Au2SiP2 (Cmcm, orthorhombic), at 3 GPa; DFT (r2SCAN); volume 19.1 Å³/atom
kesterite-type Cu2ZnSnS4, -2.4% biaxial strain in the (001) plane; DFT-PBEsol; volume 19.1 Å³/atom [experiment: unstrained Cu2ZnSnS4 (I-4): volume 20.02 Å³/atom (293 K, diffraction)]
LuGa2AlO6 (R3, rhombohedral), R3 order with 100% unlike pairs; DFT-PBE; volume 10.6 Å³/atom
PtSiCSn (P3m1, trigonal); rev-vdW-DF2; volume 16.3 Å³/atom
RuPdGe2 (Pmn21, orthorhombic), -1.5% biaxial strain in the (100) plane; DFT-PBE; volume 15.5 Å³/atom
LiTaNCl (P-6m2); DFT-PBEsol; volume 13.2 Å³/atom
PbCdSe2 (Pmn21, orthorhombic); rev-vdW-DF2; volume 27.4 Å³/atom
antifluorite Li2Te; PET-OMat-S+D3(BJ) (machine-learned potential); volume 21.2 Å³/atom [experiment: volume 22.93 Å³/atom (diffraction)]
Rb2AuGaBr6 (Fm-3m, cubic); DFT-PBEsol; volume 30.1 Å³/atom
Pb2Zn5S6Se (R3m, rhombohedral); DFT-PBE; volume 24.2 Å³/atom
Zr3AlN (Cmcm, orthorhombic); DFT-PBE; volume 17.6 Å³/atom
Mg6CoNi2 (P2), +1% biaxial strain in the (001) plane; DFT-PBEsol; volume 16.8 Å³/atom
AlB5N3P3 (Amm2); r²SCAN+D3(BJ); volume 13.0 Å³/atom
AgAlO2 (P3m1, trigonal); MACE-MPA-0 (machine-learned potential); volume 12.8 Å³/atom [experiment: AgAlO2 (P63/mmc): volume 11.09 Å³/atom (diffraction)]
CoNiB (Fmmm, orthorhombic), at 8 GPa; MACE-MPA-0 (machine-learned potential); volume 8.4 Å³/atom
Ga2NAs (P3m1, trigonal); DFT-PBEsol; volume 16.6 Å³/atom
ordered Mg0.4Zn0.6O (I-4m2, tetragonal); DFT-PBEsol; volume 11.9 Å³/atom
Ba2OTe (P3m1, trigonal), at 4.5 GPa; SevenNet-0 (machine-learned potential); volume 35.2 Å³/atom [experiment: Ba2OTe (P4/nmm) at ambient pressure: volume 31.49 Å³/atom (200 K, diffraction)]
Ge2SiN4 (Pm, monoclinic); PET-OMat-S (machine-learned potential); volume 12.0 Å³/atom
ScB5P6 (P-62m, hexagonal), at 2 GPa; GFN1-xTB (tight binding); volume 15.2 Å³/atom
ordered In0.75Al0.25P (Amm2, orthorhombic), -2% uniaxial strain along [010]; DFT-PBE; volume 24.7 Å³/atom
ScGe2SbSe5 (P3m1, trigonal); DFT (LDA); volume 22.6 Å³/atom
ordered In0.25Ga0.75Se (P3m1, trigonal), -1.5% biaxial strain in the (0001) plane; DFT (LDA); volume 24.0 Å³/atom
LaRh3B2 (P6/mmm, hexagonal); DFT-PBEsol; volume 13.4 Å³/atom [experiment: volume 13.63 Å³/atom (diffraction)]